Simulation summary

DFT (PBEsol) gives titanium iridium arsenide (TiIrAs) in P-62m an average volume per atom of 15.0 Å³/atom.

r2SCAN meta-GGA predicts that iron antimonide (FeSb2) in I4/mcm (remark: doubtful) has an average volume per atom of 20.5 Å³/atom. Experiment gives FeSb2 (Pnnm) a volume of 20.94 Å³/atom (diffraction).

PET-OMat-S (machine-learned potential) gives scandium telluride (ScTe) in P63/mmc an average volume per atom of 25.6 Å³/atom. Experimentally, it has a volume of 24.71 Å³/atom (293 K, diffraction).

MS2 predicts that Al2In2N3As in Cmm2 (4.5 GPa) has an average volume per atom of 14.9 Å³/atom.

PET-MAD-S 1.6 (machine-learned potential) predicts that GeSi5 in P3m1 (1 GPa) has an average volume per atom of 20.3 Å³/atom.

DFT (PBEsol) predicts that ordered WSi0.75Ge1.25 in Imm2 has an average volume per atom of 14.3 Å³/atom.

SevenNet-0 (machine-learned potential) predicts that AlGeP in R3m has an average volume per atom of 21.4 Å³/atom.

DFT-LDA gives rubidium lithium sulfide (RbLiS) in P-6m2 an average volume per atom of 23.2 Å³/atom. As measured, RbLiS (P4/nmm) has a volume of 23.67 Å³/atom (diffraction).

HSE06 hybrid DFT predicts that AlAu2Cu9 in P-3m1 has an average volume per atom of 13.2 Å³/atom.

r2SCAN meta-GGA gives InGa3PSb3 in Pmm2 an average volume per atom of 28.0 Å³/atom.

vdW-DF3-opt1 predicts that the Ti-Au-Zn compound Ti3AuZn2 in P4mm has an average volume per atom of 15.6 Å³/atom.

vdW-DF2 predicts that RbGeSbI6 in P312 (remark: doubtful: it relaxed to a cell whose proportions differ from the given one's by over 8%) has an average volume per atom of 46.4 Å³/atom.